Simulation summary

compound & space group & system & expt. & theory & remark & result \\
\hline
B6P5N & Cm & +3% shear strain between [100] and [010] & - & DFT (PBEsol) & - & hole effective mass (harmonic mean over directions) 0.313 mₑ; energy difference ΔE with respect to the unstrained lattice 5.426 meV per atom; stress in shear 5.521 GPa \\
In$_{2}$Al$_{3}$BN$_{6}$ & Cm & - & - & r2SCAN meta-GGA & doubtful: it includes the strain energy of another functional's geometry & formation energy -0.76 eV atom⁻¹ \\
Ga$_{3}$ScAl$_{2}$N$_{6}$ & P31m & -0.5% biaxial strain in the (0001) plane & - & DFT (PBEsol) & - & hole effective mass (harmonic mean over directions) 1.761 mₑ; energy difference ΔE with respect to the unstrained lattice 0.787 meV per atom; avg. in-plane stress (+ = tension) -1.870 GPa \\
BaHf$_{3}$O$_{6}$ & P4/mmm & - & - & r2SCAN+rVV10 & - & D(E) averaged from about 0.2 eV below to about 0.2 eV above E$_{F}$ 0.467 states/eV per atom \\
W$_{3}$Al & Pm-3n & - & - & WC & - & formation energy -0.07 eV atom⁻¹ \\
CoNi$_{3}$Ge$_{8}$ & P4/mmm & - & - & DFT-LDA & - & D(E) averaged from about 0.4 eV below to about 0.4 eV above E$_{F}$ 0.376 states/eV per atom \\
Sn$_{2}$S$_{3}$Se & Ima2 & -1% biaxial strain in the (001) plane & - & DFT (PBEsol) & - & d$_{max}$ from Sn to its first coordination shell 2.682 Å; lattice strain Δd/d$_{0}$ of the (001) planes 0.543 % \\
RhCo$_{4}$ & R-3m & +1.5% uniaxial strain along [0001], other dimensions held & - & DFT (PBEsol) & - & magnetic moment per atom 1.45 Bohr magnetons per atom \\
NiVAs2 & Pmn21 & - & - & LDA (VWN) & - & computed E$_{g}$ 0.00 eV \\
HfSnO$_{4}$ & R-3m & at 15 GPa & - & DFT (PBEsol) & - & (V − V$_{0}$)/V$_{0}$ -5.442 % \\
GeSi$_{2}$ & P3m1 & -3% uniaxial strain along [0001] & - & GFN1-xTB (tight binding) & without LO-TO splitting & top zone-centre optical mode 442 1/cm \\
Ge3Si3N8 & R3 & - & - & r2SCAN meta-GGA & doubtful & hole effective mass (harmonic mean over directions) 1.504 mₑ \\
InAlP2 & R3m & at 8 GPa & In0.5Al0.5P (zincblende random alloy, F-43m): smallest direct gap = 2.6 eV (film, low-temperature optical absorption) & SCAN & - & computed minimum direct band gap 2.570 eV \\
Mg$_{4}$ZrN$_{4}$ & P-43m & +1% biaxial strain in the (001) plane & - & PBE0@PBE & - & computed minimum direct band gap 4.453 eV \\
MnFe3 & Pmm2 & +1.6% biaxial strain in the (010) plane & - & MEAM (force field) & - & energy difference ΔE with respect to the unstrained lattice 4.545 meV per atom; avg. in-plane stress (+ = tension) 3.695 GPa \\
Pb4SSeTe2 & No. 10 & +3.6% shear strain between [100] and [010] & - & PET-MAD-S 1.6 (machine-learned potential) & - & energy difference ΔE with respect to the unstrained lattice 3.085 meV per atom; stress in shear 0.873 GPa \\
bcc tantalum & - & - & volume = 18.06 Å³/atom (diffraction) & r2SCAN meta-GGA & - & mean atomic volume 18.2 Å^3/atom \\
GaAl$_{2}$ & I4/mmm & at 5 GPa & - & DFT (PBE) & - & D(E) averaged from about 0.2 eV below to about 0.2 eV above E$_{F}$ 0.383 states/eV per atom \\
NaI & Fm-3m & -1.2% biaxial strain in the (001) plane & unstrained NaI (Fm-3m): volume = 33.90 Å³/atom (diffraction) & DFT-LDA & - & mean atomic volume 30.2 Å^3/atom \\
zinc-blende aluminum phosphide & - & -2% biaxial strain in the (110) plane & unstrained AlP (F-43m): band gap = 2.45 eV (300 K) & DFT (PBE) & - & computed E$_{g}$ 1.34 eV \\
Sc$_{5}$Al$_{3}$N$_{8}$ & P2/m & Pm order with 46% unlike pairs & - & MACE-MPA-0 (machine-learned potential) & - & energy measured from that of the Pm ordering with an unlike-pair fraction of 33% -1.752 meV per atom \\
Ge$_{3}$Hf$_{3}$N$_{8}$ & Imm2 & - & - & PET-MAD-S 1.6 (machine-learned potential) & - & lowest zone-center optical phonon frequency (negative if imaginary) 75.04 1/cm \\
HfSiC$_{2}$ & P3m1 & - & - & MACE-MPA-0 (machine-learned potential) & doubtful: it relaxed to a cell whose proportions differ from the given one's by over 8%; without LO-TO splitting & top zone-centre optical mode 638 1/cm \\
AgInGa$_{2}$C$_{2}$ & P-3m1 & at 3 GPa & - & DFT (PBEsol) & - & unit-cell parameter a 3.366 Å; lattice parameter c 9.284 Å; D$_{calc}$ 7.037 g/cm3; nearest-neighbor distance averaged over all atoms 2.303 Å; mean distance between the gallium site and the 3 closest atoms 1.944 Å \\
InAlSb$_{2}$ & P-4m2 & +2.4% uniaxial strain along [001] & - & PBE+D4 & - & lowest zone-center optical phonon frequency (negative if imaginary) 44.80 1/cm \\
WMoS$_{4}$ & - & 2D sheet & - & DFT (PBE) & - & lowest zone-center optical phonon frequency (negative if imaginary) 143.2 1/cm \\
V$_{2}$RhPd$_{2}$Sn & P-3m1 & - & - & DFT (PBE) & - & maximum spin magnetic moment on a single atom 1.820 μB \\
Mo$_{2}$Ru$_{3}$ & R-3m & +1% biaxial strain in the (10-10) plane & - & DFT (PBE) & - & mean atomic volume 14.8 Å^3/atom \\
ZrHfO$_{4}$ & P-4m2 & +2% biaxial strain in the (001) plane, other dimensions held & - & DFT (PBE) & - & energy difference ΔE with respect to the unstrained lattice 15.01 meV per atom; avg. in-plane stress (+ = tension) 10.39 GPa \\
LuGaO$_{3}$ & I4/mcm & on the lattice of LuAlO3 & - & PW91 & - & computed E$_{g}$ 3.85 eV \\
Cd$_{2}$SeTe & P3m1 & - & - & HSE06@PBE & - & computed minimum direct band gap 0.797 eV \\
ZnVAsO$_{6}$ & Cm & - & - & vdW-DF & - & electron effective mass 2.77 mₑ \\